Within GGA-PBEsol, monoclinic Zn$_2$MgTe$_3$ (Cm, no. 8) is found to have an average volume per atom of 30 Å³ per atom.
monoclinic Zn$_4$CdMg$_3$Te$_8$ (Pm, no. 6) was studied in GGA-PBE, where its average volume per atom equals 32 Å³ per atom.
Mg3Zn2CdS3Se3 (P31m) (-2.4% uniaxial strain along [0001]) was studied in GGA-PBE, where its electron effective mass m* equals 0.15 m_e.
trigonal ZrHfCN (P3m1, no. 156) (+1.2% uniaxial strain along [1-100]) was studied in r²SCAN, where its lattice constant a equals 3.232 Å, its lattice constant c equals 5.522 Å, its density equals 9.911 g cm⁻³, its ⟨d$_{NN}$⟩ equals 2.294 Å, its minimum first-shell coordination distance d$_{min}$ of C equals 2.287 Å and its longest C bond length in the first coordination shell equals 2.319 Å.
Within PBE+D3(BJ), hexagonal ordered W$_{0.5}$Mo$_{0.5}$O$_2$ (P$\bar{6}$m2, no. 187) (-2% biaxial strain in the (0001) plane) is found to have an average volume per atom of 11 Å³ per atom.
rhombohedral Ni$_6$CoPd (R$\bar{3}$m, no. 166) (at 5 GPa) was studied in GGA-PBEsol, where its average volume per atom equals 11 Å³ per atom.
tetragonal WTaC$_2$ (P4/mmm, no. 123) (+2.4% biaxial strain in the (001) plane, other dimensions held) was studied in GGA-PBE, where its calculated energy gap equals 0.0 eV.
Within MACE-MPA-0 (machine-learned potential), SnSiO4 (C2) (+0.75% uniaxial strain along [010]) is found to have a strain energy of 0.123 meV/atom and a σ$_{uniaxial}$ (tensile > 0) of 0.285 GPa.
Within GGA-PBEsol, rhombohedral ZnCdLi$_2$F$_6$ (R3, no. 146) (-0.5% biaxial strain in the (11-20) plane) is found to have an average volume per atom of 11 Å³ per atom.
monoclinic ordered PdGe$_{0.25}$Si$_{0.75}$ (Pm, no. 6) was studied in GGA-PBE, where its average volume per atom equals 15 Å³ per atom.
Within r²SCAN, rock-salt LaSe (Fm$\bar{3}$m, no. 225) is found to have a stiffness matrix element C44 of 18.09 GPa, a Poisson's ratio (Voigt–Reuss–Hill average) of 0.303, a polycrystalline longitudinal sound velocity of 4.379 km s⁻¹, a transverse elastic wave velocity in the polycrystal of 2.329 km s⁻¹ and an elastic-constant Debye temperature T$_D$ of 253.9 K. Measurements on it find a Debye temperature of 231 K (calorimetric, low-temperature specific heat).
In4TeSeS2 (P3m1, no. 156) was studied in PBE+D3(BJ), where its average volume per atom equals 29 Å³ per atom.